Computed values

Within HSE06+D3, N3Br in Cmc21 (at 4 GPa) is found to have an average volume per atom of 15 A^3/atom.
Within PET-OMat-S (machine-learned potential), Er3PbB in Pm-3m is found to have an average volume per atom of 25 A^3/atom.
orthorhombic Au$_2$In$_3$Sb$_2$ in #42 (pressurized to 4 GPa) was studied in PET-OMat-S (machine-learned potential), where its average volume per atom equals 23 A^3/atom.
Ti2TaMoGe2 (titanium tantalum molybdenum germanide) in Pmc21, orthorhombic was studied in DFT (PBEsol), where its average volume per atom equals 16 A^3/atom.
Within DFT (r2SCAN), beta-barium borate (uniaxial strain ∥ [0001]: +2%) is found to have an average volume per atom of 14 A^3/atom. Experimentally, unstrained BaB2O4 (R3c) has a volume of 13.70 Å³/atom (153 K, diffraction).
Within DFT (PBEsol), tetragonal HgSnSe in #129 is found to have an average volume per atom of 26 A^3/atom.
tetragonal MnFe in #129 was studied in BEEF-vdW, where its average volume per atom equals 11 A^3/atom.
monoclinic Ni$_3$Pd$_2$Al in #12 was studied in PET-OMat-S (machine-learned potential), where its average volume per atom equals 13 A^3/atom.
tetragonal BeZnPb$_2$As$_4$ in #121 was studied in DFT (r2SCAN), where its average volume per atom equals 25 A^3/atom.
rhombohedral Si$_3$Ge$_5$ in #160 (+3% (0001) biaxial strain) was studied in hybrid DFT (HSE06), where its average volume per atom equals 23 A^3/atom.
tetragonal Hf$_2$Sn in #139 (+1.5% (001) biaxial strain) was studied in r2SCAN+SOC, where its average volume per atom equals 22 A^3/atom.
Within r2SCAN-L, A15 Cr$_3$Rh (+0.5% (001) biaxial strain) is found to have an average volume per atom of 12 A^3/atom.
monoclinic NaScAs$_2$O$_7$ in #5 (+2% (001) biaxial strain) was studied in PET-OMAD-S (machine-learned potential), where its average volume per atom equals 14 A^3/atom.
Within DFT (PBEsol), B2 magnesia is found to have an average volume per atom of 9 A^3/atom. As measured, MgO (Fm-3m) has a volume of 9.34 Å³/atom (diffraction).
Within r2SCAN+D3(BJ), 2H-TaTe2 in P63/mmc is found to have an average volume per atom of 27 A^3/atom. Experiment gives TaTe2 (C2/m) a volume of 26.32 Å³/atom (diffraction).
orthorhombic Ge$_2$Si$_7$C in #44 was studied in vdW-DF2, where its average volume per atom equals 20 A^3/atom.
B1 plutonium monoantimonide was studied in DFT (r2SCAN), where its average volume per atom equals 32 A^3/atom. Experimentally, it has a volume of 30.15 Å³/atom (diffraction).
cubic Mg$_2$Y$_6$N in #225 (-0.8% (001) biaxial strain) was studied in DFT (PBEsol), where its average volume per atom equals 26 A^3/atom.
wolframite-type iron(II) tungstate (+2.25% (001) biaxial strain) was studied in optB88-vdW, where its average volume per atom equals 11 A^3/atom. When unstrained FeWO4 (P2/c) is measured, the volume is 11.31 Å³/atom (diffraction).
Within DFT (PBEsol), trigonal Fe$_3$Al$_2$Ge in #164 is found to have an average volume per atom of 11 A^3/atom.
cubic IrAl in #198 was studied in PET-OMat-S (machine-learned potential), where its average volume per atom equals 14 A^3/atom.
orthorhombic Ca$_3$YTe$_4$ in #65 was studied in hybrid DFT (HSE06), where its average volume per atom equals 31 A^3/atom.
TaMo6 in I4/mmm was studied in DFT (PBEsol), where its average volume per atom equals 16 A^3/atom.
Within MACE-MPA-0 (machine-learned potential), tetragonal YFeIn$_5$ in #123 is found to have an average volume per atom of 23 A^3/atom.